When calcite-type magnesium carbonate is calculated with revPBE, the ΔHf is -1.89 eV/atom. Experimentally, it has a formation enthalpy of -1095.8 kJ/mol (magnesite, 298.15 K).

When CsOH (Cmc21) is calculated with PET-MAD (a learned potential that was trained on r²SCAN), at its own relaxed structure and not DFT's, the ΔHf is -1.40 eV/atom. In the lab, CsOH (Cmcm) shows a formation enthalpy of -416.2 kJ/mol (298.15 K).

When LuNi2B2C (I4/mmm) is calculated with r²SCANh, the ΔHf is -0.54 eV/atom.

When chromic sulfate (Cr₂(SO₄)₃) (#148) is calculated with vdW-DF2, the ΔHf is -1.52 eV/atom. Measurements on it find a formation enthalpy of -695.7 kcal/mol (298 K).

When W₅B₂₁ (#176) is calculated with optB88-vdW, the ΔHf is -0.20 eV/atom.

We ran vdW-DF3-opt2 on chromium(III) fluoride (CrF₃) (#167) and found that its ΔHf is -2.76 eV/atom. Experimentally, CrF3 (R-3c) has a formation enthalpy of -1147 kJ/mol (298.15 K, critical assessment of measured equilibria).

We ran HSE06 on Ni3Ti-type ZrPd₃ and found that its ΔHf is -0.97 eV/atom. As measured, it has a formation enthalpy of -338 kJ/mol, or -0.875 eV per atom.

We ran PBEsol on monoclinic nickel tungstate and found that its ΔHf is -1.71 eV/atom. Measurements on it find a formation enthalpy of -1128.4 kJ/mol (298 K).

When iridium trisilicide (IrSi₃) (#186) is calculated with B3LYP, the ΔHf is 0.24 eV/atom.

We ran revPBE on Rb4Ge(P2Se6)2 (Pca21) (remark: it relaxed far from the starting structure) and found that its ΔHf is -0.55 eV/atom.

When B2 ScAg (Pm-3m) is calculated with PBE+D3, the ΔHf is -0.30 eV/atom. As measured, it has a formation enthalpy of -52.5 kJ/mol, or -0.272 eV/atom.

We ran rev-vdW-DF2 on PbFCl-type strontium chlorofluoride and found that its ΔHf is -3.47 eV/atom.

We ran vdW-DF2 on filled skutterudite PrFe₄P₁₂ and found that its ΔHf is -0.38 eV/atom.

We ran revPBE+D3 on CsOs2O6 (Fd-3m) and found that its ΔHf is -1.13 eV/atom.

We ran rev-vdW-DF2 on matlockite-type lead fluorobromide and found that its ΔHf is -1.74 eV/atom.

When euclase (BeAlSiO₄(OH)) is calculated with r²SCAN+rVV10, the ΔHf is -2.83 eV/atom. Experiment gives it a formation enthalpy of -2533 kJ/mol (euclase, 298 K).

We ran B3LYP on B2 nickel monoaluminide (#221) and found that its ΔHf is -0.75 eV/atom. Measurements on it find a formation enthalpy of -120 kJ/mol, or -0.623 eV per atom (give or take 0.041, by oxide melt solution calorimetry).

When rock salt tin(II) telluride (#225) is calculated with PBEsol, the ΔHf is -0.28 eV/atom. As measured, it has a formation enthalpy of -60.7 kJ/mol, or -0.315 eV/atom (298 K).

We ran PBE on Pb₃Bi(PO₄)₃ (#9) and found that its ΔHf is -1.90 eV/atom.

When antimony trifluoride (SbF₃) (#40) is calculated with MS2, the ΔHf is -2.24 eV/atom. Experimentally, it has a formation enthalpy of -2.372 eV/atom (orthorhombic, 298 K).

We ran r²SCAN on TiAu₂ (#139) and found that its ΔHf is -0.48 eV/atom.

We ran HSE06+D3 on hydrogen trititanate (Ti₃O₅(OH)₂) (#12) and found that its ΔHf is -2.56 eV/atom.

We ran r²SCAN+D4 on delta-AuSn and found that its ΔHf is -0.13 eV/atom. As measured, it has a formation enthalpy of -30.5 kJ/mol (at 273 K, by metal solution calorimetry).

When terbium iron garnet (Tb₃Fe₅O₁₂) (#230) is calculated with BLYP, the ΔHf is -2.31 eV/atom.